Computed values

Calculations on ZnGeHf2P4 (space group I-4) with PET-MAD-S 1.6 (machine-learned potential) yield a volume of 22.8 Å³/atom. Calculations on Pb3Ge2Sn (space group P3m1) with DFT-PBE yield a volume of 35.6 Å³/atom. Calculations on Cu3CS (space group Pmmm) with DFT (LDA) yield a volume of 11.8 Å³/atom. Calculations on low cristobalite (silica) with SevenNet-0 (machine-learned potential) yield a volume of 15.4 Å³/atom. Experiment gives SiO2 (P41212) a volume of 14.40 Å³/atom (338 K, diffraction). Calculations on zinc blende hafnium carbide with SevenNet-0 (machine-learned potential) yield a volume of 16.0 Å³/atom. Calculations on rutile germanium dioxide with PET-OMat-S+D3(BJ) (machine-learned potential) yield a volume of 9.6 Å³/atom. As measured, it has a volume of 9.22 Å³/atom (diffraction). Calculations on In2Ga2N3As (space group Pm) with SCAN yield a volume of 15.9 Å³/atom. Calculations on SnGe (space group Imm2) (-0.5% (001) biaxial strain) with PET-OMAD-S (machine-learned potential) yield a volume of 28.3 Å³/atom. Calculations on aluminum oxychloride (AlOCl) (space group Pmmn) (-1% axial strain in the [100] direction) with r²SCAN+rVV10 yield a volume of 14.6 Å³/atom. Experimentally, unstrained AlOCl (Pmmn) has a volume of 16.71 Å³/atom (diffraction). Calculations on B6N5P (space group Cm) (+1.2% (001) biaxial strain) with DFT-PBE yield a volume of 7.0 Å³/atom. Calculations on A15 Nb3Ga (space group Pm-3n) with DFT-PBEsol yield a volume of 16.7 Å³/atom. Experimentally, it has a volume of 17.21 Å³/atom (diffraction). With DFT-r2SCAN, we obtain for β-Sn3N4 (space group P63/m) a volume of 16.6 Å³/atom.